First-principles data

| compound | symmetry | functional | volume per atom [Å3/atom] | observed |
|---|---|---|---|---|
| ZnTiSb2 | R3m, No. 160 | PBE+D3(BJ) | 23.9 | - |
| Sc2Co | I4/mcm, No. 140 | SevenNet-l3i5 (machine-learned potential) | 18.7 | volume = 19.04 Å³/atom (diffraction) |
| rock-salt ScN | - | PET-OMat-S (machine-learned potential) | 11.5 | volume = 10.94 Å³/atom (diffraction) |
| LiGaSe2 | I-42d, No. 122 | DFT (PBEsol) | 23.3 | LiGaSe2 (Pna21): volume = 22.98 Å³/atom (diffraction) |
| MnAu2 | I4/mmm, No. 139 | MACE-MPA-0 (machine-learned potential) | 17.3 | - |
| Li2Zn2AsP | P-4m2, No. 115 | DFT (PBE) | 16.8 | - |
| Hf4SeS7 | P3m1, No. 156 | SevenNet-l3i5+D3(BJ) (machine-learned potential) | 22.0 | - |
| NaLiNb2O6 | R3, No. 146 | MACE-MPA-0 (machine-learned potential) | 12.6 | - |
| AlInB6N8 | Cm | PET-OMat-S (machine-learned potential) | 8.3 | - |
| CoNiAsP | Pmm2, No. 25 | PET-OMat-S (machine-learned potential) | 13.1 | - |
| Pt2BiSn | P-6m2, No. 187 | AM05 | 21.2 | - |
| Hf2Al | I4/mcm, No. 140 | DFT (PBE) | 20.4 | - |